{"compound": "InGa2AlO6", "space_group": "No. 146", "system": "+0.75% biaxial strain in the (0001) plane", "method": "GGA-PBE", "mean electron effective mass [electron masses]": 0.23}
{"compound": "Ge2Si", "space_group": "I4/mmm", "method": "r2SCAN+rVV10", "volume [Å³ per atom]": 18.5}
{"compound": "BaSrTi2O6", "space_group": "No. 225", "system": "-3% uniaxial strain along [111]", "method": "GGA-PBEsol", "lowest optical phonon at the zone centre (negative if imaginary) [cm⁻¹]": -107.3}
{"compound": "fluorite-type CoSi2", "system": "-1% uniaxial strain along [111]", "method": "GGA-PBEsol", "volume [Å³ per atom]": 12.4, "lab value": "unstrained CoSi2 (Fm-3m): volume = 12.87 Å³/atom (diffraction)"}
{"compound": "Si2SeCTe5", "space_group": "No. 156", "method": "HSE", "calculated band gap [eV]": 0.00}
{"compound": "Ge2TeSe", "system": "sheet, +2% uniaxial strain along a shortest lattice vector, other dimensions held", "method": "RPBE", "remark": "doubtful: the k-points may have missed a band edge, or a crossing of bands", "electron affinity [eV]": 3.44}
{"compound": "PtS2", "space_group": "No. 164", "system": "-1.5% uniaxial strain along [11-20], other dimensions held", "method": "MACE-MPA-0+D3(BJ) (machine-learned potential)", "remark": "doubtful: it relaxed to a cell whose proportions differ from the given one's by over 8%", "energy relative to the unstrained cell [meV/atom]": 2.535, "uniaxial stress, positive in tension [GPa]": -3.030}
{"compound": "GaYSb2", "space_group": "No. 156", "method": "LDA", "formation energy [eV per atom]": -0.23}
{"compound": "B27 TiSi", "method": "GGA-PBEsol", "density of states within about 0.4 eV of the Fermi level [states/eV per atom]": 0.402}
{"compound": "Na3In2CoO6", "space_group": "No. 12", "method": "GGA-PBEsol", "formation energy [eV per atom]": -1.56}
{"compound": "AuNi4In3", "space_group": "P-6m2", "method": "PET-OMat-S (machine-learned potential)", "remark": "without LO-TO splitting", "highest zone-center phonon frequency [cm⁻¹]": 243}
{"compound": "AuCu2Sn", "space_group": "P-6m2", "method": "LDA", "volume [Å³ per atom]": 16.7}
{"compound": "GaAlP2", "space_group": "Cm", "system": "+1.2% uniaxial strain along [010]", "method": "r²SCAN", "hole mass (harmonic mean over directions) [m_e]": 0.382, "energy relative to the unstrained cell [meV/atom]": 1.328, "uniaxial stress, positive in tension [GPa]": 1.736}
{"compound": "V2InC", "space_group": "No. 194", "method": "SevenNet-l3i5 (machine-learned potential)", "volume [Å³ per atom]": 13.5}
{"compound": "Al2O3", "space_group": "No. 33", "system": "+2% biaxial strain in the (001) plane, other dimensions held", "method": "r²SCAN", "mean distance to the nearest neighbour [Å]": 1.816, "shortest distance from O to its first shell of neighbours [Å]": 1.761, "longest distance from O to its first shell of neighbours [Å]": 2.260}
{"compound": "ordered InAs0.5Sb0.5", "space_group": "No. 156", "method": "PET-OMat-S (machine-learned potential)", "formation energy [eV per atom]": -0.15}
{"compound": "CsCl-type AgLi", "space_group": "No. 221", "method": "GGA-PBEsol", "density of states within about 0.2 eV of the Fermi level [states/eV per atom]": 0.291, "shear modulus (Hill average) [GPa]": 18.60, "Young's modulus (Hill average) [GPa]": 50.00, "elastic constant C11 [GPa]": 61.26, "elastic constant C12 [GPa]": 49.57, "elastic constant C44 [GPa]": 38.27}
{"compound": "ordered Mg0.4Zn0.6O", "space_group": "No. 44", "system": "+2% uniaxial strain along [100]", "method": "GGA-PBEsol", "calculated band gap [eV]": 1.39, "lab value": "Mg0.4Zn0.6O (alloy, wurtzite, P63mc): optical gap = 4.35 eV (film, 298 K, direct-gap plot, excitonic edge, barrier layer, optical transmittance)"}
{"compound": "HgF2", "space_group": "Fm-3m", "method": "GGA-PBE", "density [g/cm³]": 8.856, "mean distance to the nearest neighbour [Å]": 2.440, "lattice constant a [Å]": 5.635, "mean distance from the Hg site to its 8 nearest neighbours [Å]": 2.440, "lab value": "a = 5.54 Å (fluorite type)"}
{"compound": "Ti2Sn2S5Se3", "space_group": "No. 6", "system": "-1.6% uniaxial strain along [100]", "method": "r2SCAN+D3(BJ)", "lattice constant a [Å]": 6.258, "lattice constant b [Å]": 3.597, "lattice constant c [Å]": 11.92, "density [g/cm³]": 4.520, "mean distance to the nearest neighbour [Å]": 2.499, "shortest distance from Sn to its first shell of neighbours [Å]": 2.539}
{"compound": "FeNi2O4", "space_group": "No. 227", "system": "-0.75% biaxial strain in the (001) plane", "method": "GGA-PBEsol", "remark": "doubtful", "density [g/cm³]": 6.198, "mean distance to the nearest neighbour [Å]": 1.832, "shortest distance from Ni to its first shell of neighbours [Å]": 1.961, "longest distance from Ni to its first shell of neighbours [Å]": 1.975, "strain normal to the (001) plane [%]": 1.228}
{"compound": "ordered Ge0.5Si0.5O2", "space_group": "No. 65", "system": "+1.6% biaxial strain in the (001) plane", "method": "r²SCAN", "volume [Å³ per atom]": 8.8}
{"compound": "PbZrO3", "space_group": "No. 38", "system": "+1.5% uniaxial strain along [010], other dimensions held", "method": "GGA-PBEsol", "energy relative to the unstrained cell [meV/atom]": 2.147, "uniaxial stress, positive in tension [GPa]": 3.543}
{"compound": "Be12Ta", "space_group": "No. 139", "system": "+4.5% biaxial strain in the (100) plane", "method": "GGA-PBE", "density of states within about 0.4 eV of the Fermi level [states/eV per atom]": 0.191}
{"compound": "Mg2ZnO3", "space_group": "No. 187", "system": "+1% biaxial strain in the (0001) plane, other dimensions held", "method": "LDA", "mean electron effective mass [electron masses]": 0.28}
{"compound": "LaYGa2O6", "space_group": "No. 225", "method": "HSE06@PBE", "calculated smallest direct gap [eV]": 4.791}
{"compound": "CoMgTi4O8", "space_group": "No. 216", "method": "GGA-PBEsol", "volume [Å³ per atom]": 10.6}
{"compound": "PtNiGe2", "space_group": "No. 26", "system": "-2.4% uniaxial strain along [010]", "method": "PET-OMat-S (machine-learned potential)", "energy relative to the unstrained cell [meV/atom]": 2.933, "uniaxial stress, positive in tension [GPa]": -2.583}
{"compound": "Ge5Sn7", "space_group": "No. 8", "method": "RPBE", "remark": "doubtful: it includes the strain energy of another functional's geometry", "formation energy [eV per atom]": 0.10}
{"compound": "BaAl2TiO6", "space_group": "No. 121", "method": "MACE-MPA-0+D3(BJ) (machine-learned potential)", "formation energy [eV per atom]": -2.90}
{"compound": "half-Heusler PdMnSb", "method": "MACE-MPA-0 (machine-learned potential)", "volume [Å³ per atom]": 20.1, "lab value": "volume = 20.16 Å³/atom (diffraction)"}
{"compound": "NbAs2", "space_group": "No. 12", "system": "+1% uniaxial strain along [100]", "method": "GGA-PBEsol", "volume [Å³ per atom]": 17.8, "lab value": "unstrained NbAs2 (C2/m): volume = 18.01 Å³/atom (295 K, diffraction)"}